Computed values

PBE+D3(BJ) predicts that Ga6Se5S (space group Cm) has a cell volume per atom of 24.0 A^3/atom. PBE+D3 gives InN (space group F-43m, no. 216) a cell volume per atom of 15.7 A^3/atom. Experimentally, InN (P63mc) has a volume of 15.39 Å³/atom (diffraction). PET-MAD-S 1.6 (machine-learned potential) gives GaInAs2 (space group P3m1, no. 156) (biaxially strained by +0.75% in the (11-20) plane) a cell volume per atom of 25.9 A^3/atom. PET-OMAD-S (machine-learned potential) gives ScGaN2 (space group R-3m) a cell volume per atom of 10.3 A^3/atom.